Q: What does rVV10 give for GaMgPd₂ (Fm-3m)?
A: The energy of formation is -0.66 eV/atom.

Q: What does GGA-PBEsol give for silver aluminum disulfide (P4₂/m)?
A: The volume is 26.2 Å³/atom.
Experiment gives AgAlS2 (P3m1) a volume of 18.14 Å³/atom (diffraction).

Task: estimate the EAM (force field) result for Cu₂Pd₅Pt (I4/mmm).
Answer: shear modulus (Hill average) 53.09 GPa, Young's modulus (Hill average) 144.4 GPa, highest zone-centre vibration of the computed cell 225.9 cm⁻¹, energy of mixing from Pt3Cu and Pd3Cu in the P4/mmm structure 19.33 meV/atom, Poisson's ratio (Hill average) 0.360 and longitudinal speed of sound in a polycrystal 4.388 km/s

Task: estimate the PET-OMAD-S (machine-learned potential) result for AlAs₃Ga₃P (R3m) (remark: without LO-TO splitting).
Answer: top optical phonon 368 cm-1

Task: estimate the vdW-DF-C09 result for zirconium disulphide (R-3m) (at 2 GPa).
Answer: volume 21.3 Å³/atom

Task: estimate the r²SCAN result for GaBiO4 (Cmmm) (+2.25% shear strain between [100] and [001]).
Answer: mean distance to the nearest neighbour 1.993 Å, shortest distance from Ga to its first shell of neighbours 1.970 Å and longest distance from Ga to its first shell of neighbours 2.035 Å

Task: estimate the LDA result for MoS₄Zr (Pmmn) ([100] axis strained uniaxially by +3.6%).
Answer: density of states within about 0.4 eV of the Fermi level 0.627 states/eV per atom

Task: estimate the M11-L result for AlB₄Ti (P6/mmm) (m/n superlattice, m = 1, n = 1).
Answer: theoretical band gap 0.00 eV

Q: What does GGA-PBEsol give for AgMgPtSc (F-43m)?
A: The energy of formation is -0.69 eV/atom.

Task: estimate the SevenNet-l3i5 (machine-learned potential) result for O₄Pb₃Sr (Pm-3m).
Answer: energy of formation -1.39 eV/atom

Task: estimate the LDA result for SrAl2S2Se2 (Cccm).
Answer: mean electron mass 0.56 m_e

Q: What does HSE06 give for AlAuSe₂ (R-3m)?
A: The energy of formation is -0.65 eV/atom.

Q: What does r²SCAN give for Cu₃NaO₂ (P2)?
A: The mean distance from the Na site to its 2 nearest neighbours is 2.193 Å.

Task: estimate the EAM (force field) result for AgAl₃Cu (I4mm).
Answer: bulk modulus 102 GPa

Q: What does r²SCAN give for Hg3ZnSe3Te (Pm) (remark: without LO-TO splitting)?
A: The top optical phonon is 209 cm-1.

Q: What does r²SCAN give for Al₃La₂Sn (Pmm2)?
A: The density is 5.029 g/cm³, the mean distance to the nearest neighbour is 2.839 Å, the lattice constant a is 4.488 Å, the lattice constant b is 4.500 Å, the lattice constant c is 7.806 Å and the mean distance from the Sn site to its 3 nearest neighbours is 2.661 Å.

Q: What does GGA-PBEsol give for LuNbO4 (P2/c)?
A: The static permittivity is 18.4.
Measurements on LuNbO4 (C2/c) find a static permittivity of 17.4 (ceramic, microwave frequency (GHz)).

Task: estimate the LDA result for Hg₃K₆O (C2/m) (at 2 GPa).
Answer: density of states within about 0.2 eV of the Fermi level 0.521 states/eV per atom

Task: estimate the PBEsol+U+D3(BJ)-ATM result for O₈Zn₆Zr (Fm-3m).
Answer: elastic constant C44 79.62 GPa, Poisson's ratio (Hill average) 0.314, longitudinal speed of sound in a polycrystal 6.181 km/s, transverse speed of sound in a polycrystal 3.218 km/s and elastic Debye temperature 489.3 K

Task: estimate the PET-MAD-S 1.6 (machine-learned potential) result for BaPdAlGa (R3m).
Answer: lowest optical phonon at the zone centre (negative if imaginary) 67.94 cm⁻¹

Q: What does GGA-PBEsol give for ilmenite-type zinc metatitanate?
A: The volume is 10.2 Å³/atom.

Task: estimate the GGA-PBEsol result for gamma′-tetranickel nitride ((001)-plane biaxial strain: +1.2%) (remark: without LO-TO splitting).
Answer: top optical phonon 612 cm-1

Q: What does r²SCAN+rVV10 give for NiPdAg2O4 (P2/m) (-1% biaxial strain in the (001) plane)?
A: The volume is 12.2 Å³/atom.

Task: estimate the HSE06 result for MoNb₅Sn₂ (P-4m2).
Answer: density of states within about 0.2 eV of the Fermi level 0.814 states/eV per atom